Computed values

[r²SCAN] AgCu7 (space group Fmmm), Au substituting for Cu (site 2 of 3), 1 in 28: lattice constant a = 5.215 Å, lattice constant b = 7.289 Å, lattice constant c = 10.45 Å, mean distance from the doped site to its 12 nearest neighbours = 2.646 Å, change in volume per atom = 1.685 %
[r²SCAN] L12 NbIr3: lattice constant a = 3.899 Å; vs measured: a = 3.89 Å (diffraction)